Calculated properties

formula, symmetry, theory, result, experiment
inverse spinel magnesium ferrite, Imma, r2SCAN+rVV10, modulus of elasticity in shear (isotropic) 82.2 GPa; isotropic Young's modulus 215 GPa; Poisson's ratio (polycrystalline average) 0.308, "MgFe2O4 (alloy, Fd-3m): shear modulus = 80.1 GPa (ultrasonics at 300 MPa)"
B1 sodium bromide, -, vdW-DF-cx, modulus of elasticity in shear (isotropic) 12.6 GPa; isotropic Young's modulus 31.4 GPa; Poisson's ratio (polycrystalline average) 0.245; elastic stiffness coefficient c11 46.0 GPa; elastic stiffness coefficient c12 7.7 GPa; elastic stiffness coefficient c13 7.7 GPa, "shear modulus = 11.6 GPa, Young's modulus = 28 GPa (cubic, 293 K, polycrystalline average calculated from single-crystal elastic data), Poisson's ratio = 0.26, C11 = 39.7 GPa (cubic, single crystal, 300 K), C12 = 9.7 GPa (rock-salt, single crystal, 293 K)"